Zr₂OF₅ in I4/mmm, no. 139 was studied in DFT (r2SCAN), where its computed VBM–CBM gap equals 0.00 eV.

Within EAM (force field), FeCo in C2/m, no. 12 (biaxial ε_∥ = -1.5%, (001) plane) is found to have an atomic volume of 11.2 Å3/atom. In experiments on unstrained FeCo (Pm-3m), the volume is 11.66 Å³/atom (diffraction).

SrY3Mg4 in P4/mmm was studied in vdW-DF-cx, where its E_form equals -0.06 eV per atom.

YSc2InN in P4/mmm (+1.5% biaxial strain in the (100) plane) was studied in DFT (r2SCAN), where its density of electronic states g(E) within roughly 0.2 eV on either side of the Fermi level equals 0.497 states/eV per atom, its total energy per atom referenced to zero strain equals 5.556 meV atom⁻¹ and its average in-plane stress (tensile positive) equals 3.115 GPa.